First-principles data

orthorhombic BaPdCl4 [Pbcn] by MACE-MPA-0 (machine-learned potential) => volume 29.3 Å³/atom [experiment: volume 27.02 Å³/atom (diffraction)]
triclinic NbSe2IBr [P-1] by rVV10 => volume 28.6 Å³/atom
hexagonal Mg6ZnIn2 [P-62m] by r2SCAN+rVV10 => volume 21.2 Å³/atom
monoclinic ZnCdSn2S2Cl4 [C2/m] by rev-vdW-DF2 => volume 23.6 Å³/atom
trigonal SrCa2P2 [P-3m1] by GGA-PBEsol (remark: doubtful: it relaxed to a cell whose proportions differ from the given one's by over 8%) => volume 27.8 Å³/atom
tetragonal MgCd3Ta2Pd18 [I4mm] by GGA-PBEsol => volume 15.2 Å³/atom
tetragonal silicon (Si) [P4_32_12] by GGA-PBEsol => volume 17.9 Å³/atom [experiment: Si (Fd-3m): volume 20.02 Å³/atom (diffraction)]
K5LiAs2 [R-3m] by HSE03 => volume 32.9 Å³/atom